Computed values

1. La2Mn2O5 in Pbam, +4.5% shear strain between [001] and [010]: PBEsol net spin moment 0.80 μB/atom
2. beta-O in R-3m, no. 166, pressure: 1.5 GPa: rev-vdW-DF2 net spin moment 1.00 μB/atom
3. CaCrO2 in P4/mmm, no. 123, at the lattice parameters of CaCuO2: r2SCAN net spin moment 0.79 μB/atom
4. Co3MoRu6 in P3m1, no. 156: r²SCAN+rVV10 net spin moment 0.56 μB/atom
5. EuCo4As3 in P4/mmm, on the lattice of EuCo4P3: HSE06 net spin moment 0.90 μB/atom
6. CoFe6Ni3Pd2 in P4mm, no. 99: r2SCAN net spin moment 1.83 μB/atom
7. FeAg3F7 in Cmmm: AM05 net spin moment 0.37 μB/atom
8. AgCo4 in I4/m, no. 87, (001) biaxial strain, ε = +3%: MS1 net spin moment 1.43 μB/atom
9. Cr3MnSe8 in R-3m, no. 166: OFR2 net spin moment 0.82 μB/atom
10. Al4Co5 in I4/mmm: optB88-vdW net spin moment 0.53 μB/atom
11. MnRu3Al2 in P4/mmm: LDA (remark: not the ground state) net spin moment 0.35 μB/atom
12. UCu2Si2 in P4/nmm: HSE06 net spin moment 0.44 μB/atom [experimental value: UCu2Si2 (I4/mmm): saturation moment per atom = 0.31 μB (single crystal, 4.2 K, magnetisation)]
13. CrGa in Fd-3m, no. 227, at the lattice parameters of CrAl: LDA net spin moment 0.00 μB/atom
14. NiAg2Mn2O6 in R3, at 4 GPa: PBEsol net spin moment 0.18 μB/atom
15. Cs2CuF6Tl in Fm-3m, no. 225: PBEsol net spin moment 0.03 μB/atom
16. Al2CoIr in P4/mmm, no. 123: r²SCAN+SOC net spin moment 0.10 μB/atom